Simulation summary

Ca6SO2Br6 [P-31m] by SevenNet-l3i5+D3(BJ) (machine-learned potential) => atomic volume 24.6 Å³/atom
CuInBr4 [I-4] by r2SCAN-L (remark: doubtful: it relaxed to a cell whose proportions differ from the given one's by over 8%) => E_f -0.85 eV per atom
TaIr3Al2 [P63/mmc] by HSE => atomic volume 14.8 Å³/atom
Cs4Pd2Te3Se [Cmc21], Cm order with 50% unlike pairs by GGA-PBEsol => atomic volume 35.2 Å³/atom
Ni3Pt2Ag [Cm] by GAM => DOS near EF (about ±0.2 eV) 1.461 states/eV per atom, near-EF spin polarization -78.33 %, highest spin moment of any atom 0.794 μB
W4ReMo3Sn4 [Amm2], -0.75% biaxial strain in the (100) plane by r2SCAN+SOC => DOS near EF (about ±0.4 eV) 0.393 states/eV per atom
La2Zr2O7 (lanthanum zirconium oxide) [C2/m], +3% biaxial strain in the (001) plane by HSE => calculated minimum vertical band gap 5.617 eV, strain energy 15.24 meV/atom, average of the two in-plane principal stresses (tension taken as positive) 4.348 GPa
Rb2AgYF6 [Fm-3m] by HSE06+BSE => binding energy E_bind of the lowest momentum-direct exciton 2.554 eV
In4GaScSb6 [Pmm2] by r²SCAN => atomic volume 34.3 Å³/atom
NiAs-type CrS [P63/mmc], on the lattice of TiS by LAK => magnetization M 1.91 μ_B/atom
TiAl2 [Cmmm], at 4.5 GPa by EAM (force field) => atomic volume 16.2 Å³/atom; vs experiment: TiAl2 (Cmmm) at ambient pressure: volume = 16.09 Å³/atom (diffraction)
KTlCl4 [I41/a], +3% biaxial strain in the (100) plane by PET-MAD-S 1.6 (machine-learned potential) => strain energy 2.572 meV/atom, average of the two in-plane principal stresses (tension taken as positive) 0.446 GPa